crystal, space group, case, theory, remark, result, experiment
Al1 In2 P3 (100), I-4m2, 8.1 Å film, HSE06@PBE, -, ionization potential 5.8 eV, -
B1 Mg1 Na1 O3, C2/c, "neutral Mg on the Na site (Mg_{Na}), 36-atom cell", PBE, -, calculated widest gap near the Fermi level 3.560 eV; calculated gap between filled and empty levels 0.000 eV, -
C1 N3 Zr4, Pm-3m, -, PW91, doubtful, density of states within about 0.4 eV of the Fermi level 0.299 states/eV per atom, -
CoAl4, I4/m, "(001) surface, 5.7 Å film", PBEsol, -, mean distance to the nearest neighbour 2.535 Å; distance between the film's outermost nuclei 4.067 Å; shortest distance between two atoms 2.458 Å, -
HgGeSb2, R3m, -, LDA, -, density of states within about 0.4 eV of the Fermi level 0.328 states/eV per atom, -
In2AlSb2As, P3m1, "(11-20) surface, 4.4 Å film", PBEsol, -, mean distance to the nearest neighbour 2.620 Å; distance between the film's outermost nuclei 3.110 Å; shortest distance between two atoms 2.593 Å, -
zincblende GaN (110), -, 8.0 Å film, LDA, -, electron affinity 4.4 eV, GaN (P63mc): electron affinity = 4.11 eV
Ga1 In1 S3 (10-10), R32, 7.4 Å film, PET-MAD-S 1.6 (machine-learned potential), -, surface energy 0.0 J/m², -
As2 Ga3 In3 P4, Cm, -, PBE+D3(BJ), -, mean electron mass 0.05 electron masses, -
As2 Te3, -, "S at the As position (S_{As}) (3-fold site) in a sheet, 25% S", AM05, doubtful, work function 4.2 eV, -
Cd1 S6 Sb2 Ti1, R3, "neutral vacant Sb site (Va_{Sb}) (site 2 of 2), 30-atom cell, from the pure elements", r²SCAN, doubtful: it includes the strain energy of another functional's geometry, defect formation energy 1.7 eV, -
N5 Sc3 Y2 (100), C2/m, 19.1 Å film, LDA, doubtful: the gap is so narrow that the bands may be crossed or inverted, calculated smallest direct gap 0.167 eV, -
Cd2 S2 Se1 Zn1 (100), Imm2, 8.1 Å film, PBE+D3(BJ), -, ionization potential 5.9 eV, -
zinc-blende CuCl, F-43m, "(110) surface, 9.6 Å film", optB86b-vdW, -, calculated band gap 1.1 eV, bulk CuCl (F-43m): band gap = 3.4 eV
Co1 Sc1 Si1 (010), Pnma, 5.9 Å film, PBEsol, -, surface energy 2.3 J/m², -
AgAsO2, C2, "(001) surface, 18.9 Å film", HSE06@PBE, -, ionization potential 6.1 eV, -
L12 PdCu3 (111), Pm-3m, 6.4 Å film, PW91, -, work function 4.9 eV, -
C1 N1 Zr3, R3c, "S at the C position (S_{C}), 12.5% S", PBEsol, -, lattice constant a 5.691 Å; lattice constant c 15.88 Å; mean distance from the doped site to its 6 nearest neighbours 2.455 Å; change in volume per atom 1.710 %, -
half-Heusler YPtSb (110), -, 11.5 Å film, r²SCAN, -, surface energy 1.2 J/m², -
Ir1 Zr2 (101), I4/mcm, 4.3 Å film, PBEsol, -, mean distance to the nearest neighbour 2.572 Å; distance between the film's outermost nuclei 2.641 Å; shortest distance between two atoms 2.512 Å, -
Ga1 P1, R-3m, -, PBE+D3(BJ), -, calculated band gap 0.8 eV, "Ga1 P1 (phase not stated): band gap = 2.34 eV (77 K, indirect)"
cubic BaZrO3, Pm-3m, -, LDA, -, calculated widest gap near the Fermi level 3.108 eV; calculated gap between filled and empty levels 3.108 eV, band gap = 5.3 eV (cubic perovskite)
ordered Zr0.5Ti0.5Si, -, "(100)-cut slab, about 8 Å thick (on the ordered crystal's own axes), with Ta for the outermost Ti", HSE06, -, calculated band gap 0.0 eV, -
Ge1 Ru1 (110), Pm-3m, 12.7 Å film, LDA, -, work function 5.1 eV, -
As1 Sb1 Sn1 Zn1 (11-20), R3m, 10.6 Å film, PBEsol, -, electron affinity 4.5 eV, -
Ag2 Al2 Cu1 (010), Immm, 7.8 Å film, r²SCAN, -, density of states within about 0.2 eV of the Fermi level 0.369 states/eV per atom, -
clausthalite (PbSe), -, "(110) surface plane, 8.8 Å film", PBE, -, surface energy 0.2 J/m², -
Al1 As6 Ga3 In2, P3m1, "Si at the Ga position (Si_{Ga}) (site 3 of 3), 11.1% Si", PBEsol, -, lattice constant a 4.114 Å; lattice constant c 20.12 Å; mean distance from the doped site to its 4 nearest neighbours 2.426 Å; change in volume per atom 0.093 %, -
Ge2 O8 Si1 Sn1, P2, -, PBE+D3, -, mean electron mass 0.22 electron masses, -
Fe2CoNi, Imm2, "(100) surface, 4.9 Å film", r²SCAN, -, net moment 2.1 μB per atom, -
As1 Ni1 Rh1, P4/nmm, -, PBEsol, -, volume 13 Å³ per atom, volume = 12.93 Å³/atom (diffraction)
C2 Ta1 V1, P4/mmm, "neutral vacant vanadium site (Va_{V}), 32-atom cell", rSCAN, -, density of states within about 0.4 eV of the Fermi level 0.427 states/eV per atom, -